{"formula": "Sc-Ti-In-Al compound ScTiInAl", "sg": "I4/mmm", "case": "same cell size and shape as ZrScInAl", "xc": "HSE06 hybrid DFT", "remark": "without LO-TO splitting", "highest Γ-point phonon frequency [1/cm]": 283}
{"formula": "tantalum cobalt germanide TaCoGe", "sg": "P63mc", "xc": "DFT (PBEsol)", "remark": "doubtful", "direction-averaged ω_p [eV]": 1.539, "c-axis Drude plasma frequency [eV]": 1.125}
{"formula": "beta-NaFeO2-type magnesium silicon nitride", "case": "under biaxial strain of +2.25% in the (100) plane", "experimental value": "MgSiN2 (Pna21): smallest direct gap 6.35 eV (film, optical transmittance)", "xc": "MS-PBEl", "computed E_g^dir [eV]": 4.557}
{"formula": "Ca-Ni-Ga compound CaNi2Ga", "sg": "P63/mmc", "xc": "PET-OMat-S (machine-learned potential)", "lowest q = 0 optical phonon frequency ν_opt (minus sign if imaginary) [1/cm]": 42.67}
{"formula": "Zr-Pd-Ga compound ZrPdGa", "sg": "Cm", "xc": "SG4", "DOS within ~0.4 eV of E_F [states/eV per atom]": 0.697}
{"formula": "alpha-VIr", "sg": "Cmmm", "case": "-0.5% [100] uniaxial strain", "xc": "r2SCAN meta-GGA", "remark": "without LO-TO splitting", "highest Γ-point phonon frequency [1/cm]": 353}
{"formula": "Fe3GaSn2", "sg": "P6/mmm", "xc": "PBEsol+DMFT", "largest persistent d-electron local moment in the paramagnet [μB]": 1.695, "largest unscreened (instantaneous) d-shell local moment [μB]": 2.280, "quasiparticle mass renormalization": 4.446}
{"formula": "beta-barium fluorozirconate", "case": "under biaxial strain of +3% in the (001) plane", "experimental value": "BaZrF6 (Cmme): a = 7.681, b = 11.357, c = 5.511 Å (293 K, X-ray diffraction, on the paper's own axes)", "xc": "HSE06 hybrid DFT", "a [Å]": 7.900, "cell length b [Å]": 11.72, "c lattice constant [Å]": 5.371, "D_calc [g/cm³]": 4.574, "⟨d_NN⟩ [Å]": 2.166, "shortest Zr–neighbor distance in the first coordination shell [Å]": 2.023}
{"formula": "half-Heusler TiIrSb", "case": "2 GPa", "xc": "HSE06 hybrid DFT", "a [Å]": 6.088, "D_calc [g/cm³]": 10.65, "⟨d_NN⟩ [Å]": 2.636, "mean bond length between the Sb site and its 4 nearest neighbours [Å]": 2.636}
{"formula": "rubidium potassium gold arsenide RbKAuAs", "sg": "P21/m", "xc": "WC", "remark": "doubtful: it includes the strain energy of another functional's geometry", "formation energy from the elements [eV/atom]": -0.47}
{"formula": "Co4P4SeS3", "sg": "R3", "xc": "DFT (PBEsol)", "average high-frequency dielectric constant": 21.45, "direction-averaged n(0)": 4.631}
{"formula": "barium bromide BaBr3", "sg": "P-1", "xc": "evGW0@PBEsol", "computed bandgap energy [eV]": 4.22}
{"formula": "TaNbAsP", "sg": "Pmm2", "case": "under biaxial strain of -2% in the (001) plane", "xc": "HSE12s", "computed bandgap energy [eV]": 0.00}
{"formula": "Sc-Zn compound ScZn3", "sg": "P63/mmc", "case": "same cell size and shape as TiZn3", "xc": "SCAN+rVV10", "DOS within ~0.2 eV of E_F [states/eV per atom]": 0.444}
{"formula": "GaAl4SbAs4", "sg": "Imm2", "case": "6 GPa", "xc": "r2SCAN+SOC", "cell volume per atom [Å³ per atom]": 22.3}
{"formula": "Sr2SiGeN4", "sg": "I-4", "xc": "SevenNet-l3i5 (machine-learned potential)", "cell volume per atom [Å³ per atom]": 14.1}
{"formula": "Zr-Ti-Zn compound ZrTiZn10", "sg": "C2/m", "xc": "r2SCAN meta-GGA", "DOS within ~0.4 eV of E_F [states/eV per atom]": 0.396, "highest phonon frequency at q = 0 for the cell used in the calculation [1/cm]": 253.8, "energy of mixing ΔE_mix (reference states: ZrZn5 and TiZn5, both in space group Cmmm) [meV atom⁻¹]": 6.717}
{"formula": "GaAlN2", "sg": "Cm", "xc": "HISS", "cell volume per atom [Å³ per atom]": 10.7}
{"formula": "BaTiAs2S8", "sg": "P-3", "xc": "optB88-vdW", "remark": "doubtful: it includes the strain energy of another functional's geometry", "formation energy from the elements [eV/atom]": -0.82}
{"formula": "NbRuMo4", "sg": "Cmm2", "xc": "HSE06 hybrid DFT", "cell volume per atom [Å³ per atom]": 15.4}
{"formula": "RuCo2NiSi8", "sg": "P4/mmm", "case": "+2% biaxial strain in the (001) plane", "xc": "r2SCAN meta-GGA", "strain perpendicular to the (001) plane [%]": -3.110}
{"formula": "Ba2STe", "sg": "R3m", "xc": "mBEEF", "cell volume per atom [Å³ per atom]": 50.9}
{"formula": "BeHg3Te3S", "sg": "R3m", "xc": "r2SCAN meta-GGA", "hole effective mass (harmonic mean over directions) [m_0]": 0.167, "highest phonon frequency at q = 0 for the cell used in the calculation [1/cm]": 526.5, "energy of mixing ΔE_mix (reference states: BeHg3Te4 and BeHg3S4, both in space group P-43m) [meV atom⁻¹]": 20.95}
{"formula": "La-Sn compound La3Sn", "sg": "Pm-3m", "xc": "AM05", "DOS within ~0.2 eV of E_F [states/eV per atom]": 1.302}